DFT results

| compound | space group | system | experimental value | functional | remark | result |
|---|---|---|---|---|---|---|
| tetragonal MgZn3O4 | #121 | - | Mg0.25Zn0.75O (alloy, wurtzite, P63mc): band gap 3.8 eV (film, 300 K, optical absorption) | PBE+D3(BJ) | - | calculated bandgap energy 1.37 eV |
| monoclinic Ga3Al3Sb3Bi2As | #8 | under 6 GPa | - | PET-MAD-S 1.6 (machine-learned potential) | - | volume per atom 26.3 A^3/atom |
| trigonal B3AlN2P2 | #156 | - | - | PBEsol | - | orientationally averaged effective hole mass (harmonic average) 0.385 mₑ; G_VRH 133.0 GPa; VRH-averaged elastic modulus E 326.2 GPa; elastic modulus C11 370.2 GPa; elastic modulus C12 146.9 GPa |
| orthorhombic BaMgHfZrO6 | #47 | - | - | PBEsol | doubtful | orientationally averaged effective hole mass (harmonic average) 1.365 mₑ |
| 2H-SiC | - | hexagonal wurtzite as starting point | - | r2SCAN | doubtful: it includes the strain energy of another functional's geometry | relative energy E_rel (reference: R3m structure) 4.14 meV atom⁻¹ |
| tetragonal Cd5S2Se2Te | #119 | under uniaxial strain of -3% in the [001] direction | - | r²SCANh | - | calculated Eg (direct) 1.601 eV |
| orthorhombic Co2CS | #31 | under biaxial strain of -1% in the (010) plane | - | SevenNet-l3i5 (machine-learned potential) | doubtful: it relaxed to a cell whose proportions differ from the given one's by over 8% | total energy per atom referenced to zero strain 1.372 meV atom⁻¹; mean in-plane stress σ∥ (positive = tensile) -2.001 GPa |
| orthorhombic GaB2N2P | #38 | in the unit cell of AlB2N2P | - | PBE0 | - | calculated bandgap energy 2.26 eV |